Computed values

| formula | symmetry | system | expt. | method | remark | result |
|---|---|---|---|---|---|---|
| AlGaAs2 | P3m1 | (11-20) surface, 4.0 Å film | - | HSE06@PBE | - | electron affinity 3.44 eV |
| Ni2GeSi | P21/m, No. 11 | (010) slab, 5.0 Å slab | - | PBE | doubtful: it includes the strain energy of another functional's geometry | surface energy 1.60 J/m² |
| cubic AlSb | - | (110) slab, 8.8 Å slab | ionisation energy = 5.22 eV (single crystal, (110) face, 2e+17 carriers per cm³, 300 K, p-type, photoemission threshold) | PBE | - | ionization energy 4.86 eV |
| Ta3CN2 | Amm2, No. 38 | (010) slab, 9.0 Å slab | - | PBEsol | - | surface energy 3.85 J/m² |
| AlInCdO4 | R3m, No. 160 | (11-20) slab, 8.4 Å slab | - | HSE06 | - | calculated smallest direct gap 2.573 eV |
| Nb3TaO8 | Cmmm, No. 65 | N_O center (site 2 of 3), 1-in-16 replacement | - | PBE | - | density of states within about 0.4 eV of the Fermi level 0.452 states/eV per atom |
| ZnTe | P63mc, No. 186 | neutral Va_Zn center (site 1 of 3), periodic cell with 36 atoms | undoped ZnTe (F-43m): band gap = 2.39 eV (2 K) | vdW-DF-C09 | - | calculated widest gap near the Fermi level 1.177 eV; calculated gap between filled and empty levels 0.000 eV |
| Li3NaC2O6 | C2/m, No. 12 | - | - | PBEsol | - | electron effective mass 0.80 electron masses |
| NiAl5 | C2/m | (100) surface, 6.7 Å film | - | PBEsol | - | density of states within about 0.2 eV of the Fermi level 0.481 states/eV per atom |
| 2H-SnS2 | P-3m1 | sheet, 4 layers | - | PBE+D3(BJ) | - | mean distance to the nearest neighbour 2.585 Å; height between the outermost atoms 20.42 Å; mean spacing of the layers 5.817 Å |
| WRu3 | P63/mmc | - | - | LDA | - | density of states within about 0.2 eV of the Fermi level 1.007 states/eV per atom |
| Ni2Cu3Al5 | P4/mmm | (110) surface, 4.2 Å film | - | PBE | - | work function 4.65 eV |